Simulation summary

crystal & space group & system & theory & result & measured \\
\hline
Co3PdN & Pm-3m & - & HSEsol & density of states within about 0.4 eV of the Fermi level 0.185 states/eV per atom; spin polarisation near the Fermi level -69.06 %; largest spin moment on one atom 1.993 μB & Co3PdN (Pm-3m): ordered moment 1.2 μB (film, for Co, magnetometry) \\
MnSi$_{2}$ & I4/mmm & - & PBEsol & lowest optical phonon at the zone centre (negative if imaginary) 281.0 cm⁻¹ & - \\
SrAuF$_{4}$ & I4/mcm & - & vdW-DF3-opt1 & density of states within about 0.4 eV of the Fermi level 0.443 states/eV per atom & - \\
Zr$_{3}$ZnO(110) & Cmcm & 12.9 Å thick film & HSE03 & density of states within about 0.2 eV of the Fermi level 0.641 states/eV per atom & - \\